When IrCu in P-6m2 (on the lattice of NiCu) is calculated with GGA-PBE, the density of states within about 0.2 eV of the Fermi level is 0.924 states/eV per atom, the mean Fermi velocity is 3.759 10⁵ m/s, the Drude plasma energy (mean over directions) is 7.012 eV, the Drude plasma energy (in the basal plane) is 7.853 eV, the Drude plasma energy (along c) is 4.916 eV and the resistivity times mean free path, ρλ (mean over directions) is 5.891 10⁻¹⁶ Ω m².
When ordered Sn0.125Si0.375Ge0.5 in P3m1 is calculated with r²SCAN+rVV10, the density of states within about 0.2 eV of the Fermi level is 0.076 states/eV per atom.
We ran r²SCAN+rVV10 on Cu3Au-type Pt3In and found that its density of states within about 0.2 eV of the Fermi level is 0.708 states/eV per atom and its mean Fermi velocity is 4.184 10⁵ m/s.
We ran r²SCAN on RbNbF3 in Pm-3m (+2.4% uniaxial strain along [110]) and found that its density of states within about 0.2 eV of the Fermi level is 1.207 states/eV per atom.
We ran r²SCAN on Ti2Ta2Ru5Al in Amm2 (+1% uniaxial strain along [001]) (remark: doubtful) and found that its density of states within about 0.2 eV of the Fermi level is 0.299 states/eV per atom.
When CoCu in P-6m2 (+1.6% uniaxial strain along [11-20], other dimensions held) is calculated with GGA-PBE, the density of states within about 0.2 eV of the Fermi level is 0.987 states/eV per atom, the mean Fermi velocity is 3.178 10⁵ m/s, the spin polarisation near the Fermi level is -65.27 % and the largest spin moment on one atom is 1.631 μB.
We ran LDA on a two-dimensional (2D) nanosheet of iron(II) selenide (+0.5% biaxial strain in its plane) (remark: doubtful) and found that its density of states within about 0.2 eV of the Fermi level is 0.674 states/eV per atom, its energy relative to the unstrained cell is 0.552 meV/atom and its mean in-plane stress, positive in tension is 0.456 N/m.
When TaTeF2 in P4/mmm is calculated with LDA, the density of states within about 0.2 eV of the Fermi level is 0.515 states/eV per atom and the mean Fermi velocity is 5.003 10⁵ m/s.
When SeMoO6 in Amm2 is calculated with revTPSS, the density of states within about 0.2 eV of the Fermi level is 0.240 states/eV per atom.
We ran LDA on Pb3C2Ge in P3m1 and found that its density of states within about 0.2 eV of the Fermi level is 0.236 states/eV per atom.
We ran GGA-PBEsol on ordered Ge0.5Sn0.5 in Fm-3m and found that its density of states within about 0.2 eV of the Fermi level is 0.525 states/eV per atom, its mean Fermi velocity is 13.37 10⁵ m/s, its shear modulus (Hill average) is 20.42 GPa, its Young's modulus (Hill average) is 55.52 GPa, its elastic constant C11 is 146.9 GPa and its elastic constant C12 is 25.17 GPa.
When fluorite-type iron disilicide is calculated with GGA-PBEsol, the density of states within about 0.2 eV of the Fermi level is 0.831 states/eV per atom, the mean Fermi velocity is 4.218 10⁵ m/s, the spin polarisation near the Fermi level is -2.32 %, the largest spin moment on one atom is 0.161 μB and the energy relative to the P4/mmm structure is 133.4 meV/atom.
We ran r²SCAN on rock salt mercuric selenide in Fm-3m and found that its density of states within about 0.2 eV of the Fermi level is 0.502 states/eV per atom, its mean Fermi velocity is 6.128 10⁵ m/s, its shear modulus (Hill average) is 18.50 GPa, its Young's modulus (Hill average) is 50.79 GPa, its elastic constant C11 is 88.25 GPa and its elastic constant C12 is 55.80 GPa. Experiment gives HgSe (F-43m) a shear modulus of 14.8 GPa (isotropic average of measured elastic constants).
We ran r²SCAN on PbTiO2Te in I4mm and found that its density of states within about 0.2 eV of the Fermi level is 0.283 states/eV per atom.
We ran LDA on ordered Sn0.4Si0.6 in Imm2 (+1% biaxial strain in the (100) plane) and found that its density of states within about 0.2 eV of the Fermi level is 0.058 states/eV per atom, its energy relative to the unstrained cell is 2.472 meV/atom and its mean in-plane stress, positive in tension is 1.403 GPa.
When Sr2FeCuO6 in Fm-3m (+1.2% uniaxial strain along [111]) is calculated with GGA-PBEsol, the density of states within about 0.2 eV of the Fermi level is 0.435 states/eV per atom, the spin polarisation near the Fermi level is -37.11 %, the largest spin moment on one atom is 2.311 μB and the energy relative to the unstrained cell is 0.970 meV/atom.
When Ag2Cd in Immm (-1.2% biaxial strain in the (001) plane) is calculated with GGA-PBE, the density of states within about 0.2 eV of the Fermi level is 0.306 states/eV per atom and the mean in-plane stress, positive in tension is -1.248 GPa.
When δ-titanium dihydride is calculated with GGA-PBEsol, the density of states within about 0.2 eV of the Fermi level is 0.562 states/eV per atom and the mean Fermi velocity is 1.948 10⁵ m/s.
We ran GGA-PBE on In2GaS3 in Immm (-0.75% biaxial strain in the (001) plane) and found that its density of states within about 0.2 eV of the Fermi level is 0.324 states/eV per atom, its energy relative to the unstrained cell is 0.724 meV/atom and its mean in-plane stress, positive in tension is -0.663 GPa.
When Na2TlAlCl6 in P4/mmm is calculated with GGA-PBEsol, the density of states within about 0.2 eV of the Fermi level is 0.077 states/eV per atom.
When Sb2Ga2P3Cl3 in Pmm2 is calculated with GGA-PBE, the density of states within about 0.2 eV of the Fermi level is 0.301 states/eV per atom.
When Mg3P in Pm-3m is calculated with rSCAN, the density of states within about 0.2 eV of the Fermi level is 0.373 states/eV per atom.
When a two-dimensional (2D) nanosheet of GeIn2STe3 is calculated with GGA-PBE, the density of states within about 0.2 eV of the Fermi level is 0.273 states/eV per atom.
We ran BLYP on L11 PtCu in R-3m (+2% biaxial strain in the (0001) plane) and found that its density of states within about 0.2 eV of the Fermi level is 0.506 states/eV per atom, its mean Fermi velocity is 6.319 10⁵ m/s and its mean in-plane stress, positive in tension is 4.488 GPa.